{"compound": "IrFe2OsTa4", "space_group": "R-3m", "method": "PET-OMat-S (machine-learned potential)", "remark": "without LO-TO splitting", "ω_max(Γ) [cm^-1]": 171}
{"compound": "TiCu", "space_group": "P-6m2", "method": "vdW-DF-cx", "remark": "without LO-TO splitting", "ω_max(Γ) [cm^-1]": 266}
{"compound": "CuCo3Te4", "space_group": "P2/m", "method": "MACE-MPA-0 (machine-learned potential)", "remark": "without LO-TO splitting", "ω_max(Γ) [cm^-1]": 197}
{"compound": "B2 RuAl", "space_group": "Pm-3m", "method": "r2SCAN+rVV10", "remark": "without LO-TO splitting", "ω_max(Γ) [cm^-1]": 328}
{"compound": "SnSiO4", "space_group": "P-421m", "system": "on the lattice of SnGeO4", "method": "PBE", "remark": "without LO-TO splitting", "ω_max(Γ) [cm^-1]": 719}
{"compound": "In2Ca2O5", "space_group": "I4/mmm", "method": "SevenNet-l3i5 (machine-learned potential)", "remark": "without LO-TO splitting", "ω_max(Γ) [cm^-1]": 858}
{"compound": "ordered Sn0.5Ge0.25Si0.25", "space_group": "P3m1", "system": "-0.75% (0001) biaxial strain", "method": "GFN1-xTB (tight binding)", "remark": "without LO-TO splitting", "ω_max(Γ) [cm^-1]": 359}
{"compound": "InBiN2", "space_group": "P4/mmm", "method": "PET-MAD-S 1.6 (machine-learned potential)", "remark": "without LO-TO splitting", "ω_max(Γ) [cm^-1]": 233}
{"compound": "B2NP", "space_group": "P3m1", "method": "SevenNet-0 (machine-learned potential)", "remark": "without LO-TO splitting", "ω_max(Γ) [cm^-1]": 948}
{"compound": "AlBNP", "space_group": "P-6m2", "system": "shear strain of +3% between the [1-100] and [11-20] directions", "method": "LDA", "remark": "without LO-TO splitting", "ω_max(Γ) [cm^-1]": 1056}
{"compound": "NiAl", "space_group": "P213", "system": "on the lattice of PtAl", "method": "PET-OMAD-S (machine-learned potential)", "remark": "without LO-TO splitting", "ω_max(Γ) [cm^-1]": 282}
{"compound": "CuPt-ordered Ga0.5Al0.5As", "method": "PBEsol", "remark": "without LO-TO splitting", "ω_max(Γ) [cm^-1]": 358}
{"compound": "RbBr", "space_group": "Pm-3m", "system": "+2% (001) biaxial strain", "method": "LDA", "remark": "without LO-TO splitting", "ω_max(Γ) [cm^-1]": 81, "experimental value": "RbBr (Fm-3m): highest zone-centre phonon = 88 cm⁻¹ (film, far-infrared transmission)"}
{"compound": "In2TlP3", "space_group": "P3m1", "system": "under uniaxial strain of +4.5% in the [1-100] direction", "method": "SevenNet-l3i5 (machine-learned potential)", "remark": "without LO-TO splitting", "ω_max(Γ) [cm^-1]": 320}
{"compound": "CdCsI2Br", "space_group": "Pmmm", "system": "under uniaxial strain of +1.2% in the [010] direction", "method": "PBEsol", "remark": "without LO-TO splitting", "ω_max(Γ) [cm^-1]": 145}
{"compound": "rhombohedral Bi2Se3", "method": "PET-OMat-S+D3(BJ) (machine-learned potential)", "remark": "without LO-TO splitting", "ω_max(Γ) [cm^-1]": 178, "experimental value": "highest zone-centre phonon = 180 cm⁻¹ (bulk A1g(2) mode, cooled in He-flow cryostat, Raman scattering)"}
{"compound": "Sn4ZnMgO10", "space_group": "Amm2", "method": "PBE", "remark": "without LO-TO splitting", "ω_max(Γ) [cm^-1]": 706}
{"compound": "Ga3InAs2Sb2", "space_group": "Amm2", "method": "PBE", "remark": "without LO-TO splitting", "ω_max(Γ) [cm^-1]": 219}
{"compound": "VMnO4", "space_group": "Cmmm", "method": "SevenNet-0 (machine-learned potential)", "remark": "without LO-TO splitting", "ω_max(Γ) [cm^-1]": 709}
{"compound": "NbLi3S4", "space_group": "P-43m", "system": "(001) biaxial strain, ε_∥ = +2.25%, ε_⊥ = 0", "method": "optB88-vdW", "remark": "without LO-TO splitting", "ω_max(Γ) [cm^-1]": 478}
{"compound": "CaF2-type Ga2Pt", "method": "PBE", "remark": "without LO-TO splitting", "ω_max(Γ) [cm^-1]": 162}
{"compound": "NbHfCN", "space_group": "P4/mmm", "method": "SevenNet-0 (machine-learned potential)", "remark": "without LO-TO splitting", "ω_max(Γ) [cm^-1]": 449}
{"compound": "Bi2Pb3", "space_group": "P-3m1", "method": "PET-OMat-S (machine-learned potential)", "remark": "doubtful: it relaxed to a cell whose proportions differ from the given one's by over 8%; without LO-TO splitting", "ω_max(Γ) [cm^-1]": 83}
{"compound": "BiAg2Sb", "space_group": "P-6m2", "method": "SevenNet-0 (machine-learned potential)", "remark": "without LO-TO splitting", "ω_max(Γ) [cm^-1]": 171}